Compound  Symmetry  System  Theory  Remark  Computed band-gap energy [eV]  measured
cadmium(II) iodide  No. 160  isolated sheet, number of layers: 3  r2SCAN+rVV10  -  2.7  bulk CdI2 (phase not stated): band gap 3.5 eV
K2Au2GeSe4  No. 70  -  HSE06@PBE  -  2.0  -
InGaAlAs3  No. 156  -  HSEsol  -  0.9  -
Tl3VSe2S2  Fmm2  -  r2SCAN0  -  2.8  -
ordered Sc0.6Ga0.4N(100) surface  No. 12  film 4.5 angstroms in thickness  PW91  -  0.0  -
SbVS4  P2/m  -  LDA (VWN)  doubtful  0.0  -
low cristobalite (silicon dioxide)  -  -  DFT (r2SCAN)  -  6.1  SiO2 (phase not stated): band gap 9.0 eV (indirect)
SnSSe  Cm  -  hybrid DFT (HSE06)  -  1.5  SnSSe (alloy, P-3m1): band gap 1.59 eV (nanostructure, diffuse reflectance)
tin(II) sulfide(010) surface  No. 62  film 8.1 angstroms in thickness  rVV10  -  1.1  bulk SnS (orthorhombic (GeS-type, Pnma)): band gap 1.09 eV (single crystal, 300 K, optical absorption)
ordered Cd0.5Zn0.5Se(11-20) surface  No. 156  film 10.5 angstroms in thickness  DFT (PBE)  -  1.5  bulk Cd0.5Zn0.5Se (alloy, F-43m): band gap 2.1 eV (experimental value quoted from Adachi's 2009 compilation)
chalcopyrite zinc germanium arsenide(110) surface  No. 122  film 4.0 angstroms in thickness  DFT (PBE)  -  1.0  bulk ZnGeAs2 (chalcopyrite, I-42d): band gap 1.16 eV
RbK5Cl6  No. 12  -  HSE06@PBE  -  6.5  -
bcc tantalum metal  -  -  vdW-DF-cx  -  0.0  band gap 0 eV (a metal, no gap)
KCrF3  C2/m  -  hybrid DFT (HSE06)  -  3.4  -
Al6SbP2As3(10-10) surface  No. 157  film 18.1 angstroms in thickness  DFT (PBEsol)  -  1.4  -
HgZnSeTe(11-20) surface  No. 160  film 8.6 angstroms in thickness  DFT (PBEsol)  -  1.0  -
boron nitride(110) surface  No. 216  film 3.8 angstroms in thickness  PBE0@PBE  -  2.6  bulk BN (cubic, F-43m): band gap 6.5 eV
ordered GaSe0.5S0.5  No. 164  isolated sheet, number of layers: 2  HSE06@PBE  -  2.6  -
ordered ZnS0.5Se0.5  No. 115  -  GW (G0W0@PBE)  -  2.7  -
BaAg2SnSe4(001) surface  No. 23  film 12.9 angstroms in thickness  DFT (PBEsol)  -  0.5  bulk BaAg2SnSe4 (orthorhombic, I222): band gap 1.42 eV
fcc copper(311) surface  -  film 4.3 angstroms in thickness  DFT (PBE)  -  0.0  bulk Cu (Fm-3m): band gap 0 eV (a metal, no gap)
MgZnW2O8  P2  -  HSE06@PBE  -  5.0  -
RuGe2  -  thin (111)-oriented layer, ca. 14 Å thick, outermost germanium exchanged for iridium  DFT (LDA)  -  0.0  -
Ga4PN3  P-43m  -  optB88-vdW  -  0.0  -
LuSi2NbO8  No. 119  -  HSE06@PBE  -  4.8  -
In2GaP3  Imm2  -  HSE06@PBE  -  1.6  -
rhodium sesquisulfide  -  thin (0001)-oriented layer, ca. 8 Å thick, outermost rhodium exchanged for indium  rSCAN  -  1.2  -
Si2GeN4  P21/m  -  DFT (r2SCAN)  -  4.5  -
SrYCoO4(100) surface  No. 107  film 9.2 angstroms in thickness  DFT (PBEsol)  -  0.0  -
HfZr2Se6  No. 12  isolated sheet, 1L  HSE06@PBE  -  1.2  -
MgIn(101) surface  No. 123  film 13.1 angstroms in thickness  DFT (PBEsol)  -  0.0  -
ordered GaP0.4As0.6(100) surface  No. 44  film 3.9 angstroms in thickness  HSE06@PBE  -  2.4  bulk GaP0.4As0.6 (alloy, F-43m): band gap 1.91 eV (300 K)